Calculations on tetragonal Ge2HfO8Zr (I-4m2, tetragonal) (ε_biax = -3% in the (001) plane) with PBEsol yield an E(ε) − E(0) of 26.29 meV/atom and a mean biaxial stress (tension positive) of -12.28 GPa.

With PET-OMAD-S (machine-learned potential), we obtain for tetragonal Ag6MgZn (P4/mmm, tetragonal) a volume per atom of 16.4 Å3/atom.

With PET-MAD-S 1.6 (machine-learned potential), we obtain for trigonal Si3Sn (P3m1, trigonal) ([1-100] axis strained by +3.6%, remaining dimensions unchanged) a lowest Γ-point phonon frequency excluding acoustic modes (imaginary reported as negative) of 84.10 1/cm.

Calculations on monoclinic GeMg2N4Sn (Pc, monoclinic) with PET-MAD-S 1.6 (machine-learned potential) (remark: without LO-TO splitting) yield a highest phonon wavenumber at q = 0 (without LO–TO splitting) of 726 1/cm.

With PBE, we obtain for rhombohedral O3SrTi (R3m, rhombohedral) a lowest Γ-point phonon frequency excluding acoustic modes (imaginary reported as negative) of 107.3 1/cm, an average ε∞ of 5.883, a n_avg (long-wavelength limit, mean over directions) of 2.425 and a birefringence Δn (ne − no) of -0.062. In experiments on O3SrTi (cubic perovskite, Pm-3m), the refractive index is 2.38 (single crystal, n0). In experiments on O3SrTi (perovskite, Pm-3m), the electronic permittivity is 5.2. In experiments on O3SrTi (phase not stated), the size of the birefringence is 0.001 (single crystal, 99% 18O-substituted, ferroelectric, approximate low-temperature maximum, zero field, rotating analyzer).

Calculations on rhombohedral Mg6O7Sn (R-3m, rhombohedral) with WC yield a conduction-band effective mass of 0.81 mₑ.

Calculations on monoclinic CrO2Pt (C2/m, monoclinic) (ε_biax = +1% in the (010) plane) with PBEsol (remark: doubtful: the result may have an error that comes from the set-up or the analysis) yield a maximum local spin moment of 2.167 Bohr magnetons.

With PBEsol, we obtain for rhombohedral AlInSb2 (R3m, rhombohedral) (ε_biax = -0.75% in the (0001) plane) (remark: without LO-TO splitting) a highest phonon wavenumber at q = 0 (without LO–TO splitting) of 309 1/cm.

With SevenNet-l3i5 (machine-learned potential), we obtain for trigonal Al10MoW (P312, trigonal) (ε_biax = -2% in the (10-10) plane) an E(ε) − E(0) of 5.893 meV/atom and a mean biaxial stress (tension positive) of -3.046 GPa.

Calculations on trigonal AlCo4Ta (P-3m1, trigonal) (AFM, alternating (11-20) planes) with LDA (remark: doubtful: it includes the strain energy of another functional's geometry) yield a ΔE vs. the FM-initialized calculation of -5.50 meV per Co atom.

Calculations on triclinic Ga2Ge4O11 (P-1, triclinic) with rev-vdW-DF2 yield a volume per atom of 14.5 Å3/atom.

Calculations on cubic Al4As3Sb (P-43m, cubic) (ε_biax = -0.75% in the (001) plane) with GFN1-xTB (tight binding) yield an E(ε) − E(0) of 0.582 meV/atom and a mean biaxial stress (tension positive) of -0.571 GPa.

With PBEsol, we obtain for tetragonal As4In5P (I-4m2, tetragonal) (uniaxially strained by -1.5% along [110]) a volume per atom of 27.5 Å3/atom.

With MACE-MPA-0 (machine-learned potential), we obtain for KLaHfO4 (P4/nmm) a volume per atom of 16.2 Å3/atom.

Calculations on a sheet of OSn (+4% in-plane biaxial strain) with r2SCAN yield a lowest Γ-point phonon frequency excluding acoustic modes (imaginary reported as negative) of 101.7 1/cm.

With r2SCAN, we obtain for orthorhombic BiSe4V (Cmcm, orthorhombic) (at the lattice parameters of BiPSe4) a computed minimum direct band gap of 0.723 eV.

Calculations on cubic CoPZr (F-43m, cubic) with PBEsol yield a directionally averaged hole effective mass (harmonic mean) of 1.223 mₑ.

Calculations on tetragonal Ga5N4Sb (I-4m2, tetragonal) with GFN1-xTB (tight binding) (remark: doubtful: it relaxed to a cell whose proportions differ from the given one's by over 8%) yield a lowest Γ-point phonon frequency excluding acoustic modes (imaginary reported as negative) of 29.68 1/cm.

With PBE, we obtain for fluorite-type Al2Cu (Fm-3m) (remark: without LO-TO splitting) a highest phonon wavenumber at q = 0 (without LO–TO splitting) of 271 1/cm.

Calculations on CdGeSe2 (P4mm) with r2SCAN yield a density of states N(E) averaged over approximately EF ± 0.2 eV of 0.197 states/eV per atom and an average electron speed at the Fermi level of 4.062 10⁵ m/s.

With WC, we obtain for In6P5As (C222) a formation energy per atom of -0.20 eV/atom.

Calculations on trigonal GeMgN2 (P3m1, trigonal) (external pressure of 2 GPa) with PET-OMat-S (machine-learned potential) yield a volume per atom of 12.1 Å3/atom.

Calculations on hexagonal Ga3InN4 (P6_3mc, hexagonal) (shear strain of +1.12% between the [1-100] and [0001] directions) with GLLB-SC yield a computed energy gap of 2.20 eV. As measured, Ga3InN4 (alloy, P63mc) has a band gap of 2.55 eV (film, 105 nm, 295 K, optical transmission).

With optB86b-vdW, we obtain for cubic Cu3KMnS4 (P-43m, cubic) a magnetic moment per atom of 0.33 μB per atom.

Calculations on trigonal SSe7Ti4 (P3m1, trigonal) with r2SCAN+D3(BJ) yield a formation energy per atom of -1.20 eV/atom.

Calculations on monoclinic BiGe2Sb3Te8 (Cm, monoclinic) with MACE-MPA-0 (machine-learned potential) yield a volume per atom of 34.2 Å3/atom.

Calculations on AlP (P63mc) (on the lattice of AlAs) with CHGNet 0.3.0 (machine-learned potential) yield a Hill-averaged shear modulus GH of 15.87 GPa, a Hill-averaged Young's modulus of 37.35 GPa, a single-crystal elastic constant C11 of 48.84 GPa, a single-crystal elastic constant C12 of 14.86 GPa, a single-crystal elastic constant C13 of 6.73 GPa and a single-crystal elastic constant C33 of 28.00 GPa.

With LDA, we obtain for HfTiPtSe6 (P3m1) (remark: doubtful: it includes the strain energy of another functional's geometry) a formation energy per atom of -0.94 eV/atom.

With LDA, we obtain for cubic CdGa4O8Zn (F-43m, cubic) a directionally averaged hole effective mass (harmonic mean) of 1.891 mₑ.

Calculations on tetragonal MoO2PbS (P4/mmm, tetragonal) with PBEsol yield a volume per atom of 15.3 Å3/atom.

With PBE, we obtain for monoclinic AgAl8Cu4Ir3 (Cm, monoclinic) (ε_biax = +0.5% in the (100) plane) a maximum distance from Al to its first-shell neighbors of 3.157 Å and a (100) out-of-plane strain of -0.386 %.

Calculations on orthorhombic AgAuSe (Cmcm, orthorhombic) (at the lattice parameters of AgAuS) with optB88-vdW (remark: doubtful: it relaxed to a cell whose proportions differ from the given one's by over 8%) yield a lowest Γ-point phonon frequency excluding acoustic modes (imaginary reported as negative) of -49.80 1/cm.